Simulation summary

1. Na2Ni2C6O15 in R-3c: r2SCAN+U bulk modulus B 36 GPa
2. Sr4Sm4Ga3AlO16 in Cm: rev-vdW-DF2 theoretical density 6.67 g/cc, formation energy with respect to competing phases 23 meV per atom
3. Gd2Sn2O7 in Fd-3m: r2SCAN shear elastic modulus 99 GPa, elastic modulus 251 GPa
4. BaMn3O6 in C2/m: r2SCAN (remark: the magnetic order is undecided) net magnetization 0.39 μB per atom
5. SrCN2 in Pnnm: r2SCAN net magnetization 0.00 μB per atom
6. Hf5Ru6Ga2 in I4/mmm: r2SCAN bulk modulus B 206 GPa
7. LiCu15InB15S32 in P1, (1-10) surface: r2SCAN surface energy γ 0.33 J m-2
8. Li3Ti3Ta5Ir8Si8 in Amm2: r2SCAN net magnetization 0.00 μB per atom
9. InBH4 in F-43m: r2SCAN+rVV10 theoretical density 2.89 g/cc, formation energy with respect to competing phases 95 meV per atom, cohesive energy Ec 3.02 eV/atom
10. tetragonal rutile VO2: r2SCAN bulk modulus B 242 GPa [experiment: VO2 (monoclinic M1, P21/c): bulk modulus = 194 GPa (single crystal, 300 K, single-crystal XRD equation of state)]
11. NaSr(BF4)(SO4) in Pmmn: HSE06 net magnetization 0.00 μB per atom
12. BeF2 in Cm: r2SCAN+rVV10 net magnetization 0.00 μB per atom
13. LaMgSiO4F in C2/c, (100) surface: r2SCAN+rVV10 surface energy γ 0.75 J m-2
14. Hf3ZrO6(011) in Cmm2: LDA surface energy γ 2.07 J m-2
15. La4FeGa3O12 in R-3c: r2SCAN+U net magnetization 0.00 μB per atom
16. Hf2Al2PbC3 in R-3m: r2SCAN theoretical density 9.10 g/cc, cohesive energy Ec 6.20 eV/atom, density of states at the Fermi level 0.392 per eV per atom